DFT results

Within r2SCAN, hexagonal MnN (#194) is found to have a B_0 of 186 GPa. As measured, MnN (I4/mmm) has a bulk modulus of 173 GPa (powder, X-ray diffraction in a diamond anvil cell).

orthorhombic ZnCo (#51) was studied in PBEsol, where its B_0 equals 166 GPa.

Within r2SCAN, Mo3Sb2O12 (Pbcn) is found to have a B_0 of 17 GPa.

Sr2MgCdAs2Se (P2/m) was studied in r2SCAN, where its B_0 equals 50 GPa.